DFT results

| crystal | space group | case | method | result | experimental value |
|---|---|---|---|---|---|
| CN4Si2 | Aea2 | ε_[010] = +1%, uniaxial | HSE06 | unit cell dimension a 5.450 Å; unit-cell parameter b 14.04 Å; length of lattice vector c 4.847 Å; theoretical density 2.224 g cm⁻³; average nearest-neighbor distance 1.492 Å; minimum first-shell coordination distance d_min of N 1.202 Å | CN4Si2 (Aea2): a = 5.44, b = 13.58, c = 4.81 Å (powder, diffraction, on the paper's own axes) |
| GaO4Ta | P1 | - | r2SCAN | unit cell dimension a 6.784 Å; unit-cell parameter b 6.815 Å; length of lattice vector c 7.203 Å; theoretical density 8.076 g cm⁻³; average nearest-neighbor distance 1.916 Å | - |
| TiNb11 | Cmmm | -3% uniaxial strain along [100] | r2SCAN | unit cell dimension a 4.527 Å; unit-cell parameter b 14.29 Å; length of lattice vector c 6.642 Å; theoretical density 8.270 g cm⁻³; average nearest-neighbor distance 2.805 Å; maximum distance from Nb to its first-shell neighbors 2.937 Å | - |
| ordered Cd0.2Hg0.8Se0.2Te0.8 | Imm2 | - | r2SCAN | unit cell dimension a 4.593 Å; unit-cell parameter b 22.94 Å; length of lattice vector c 6.476 Å; theoretical density 7.320 g cm⁻³; average nearest-neighbor distance 2.772 Å | - |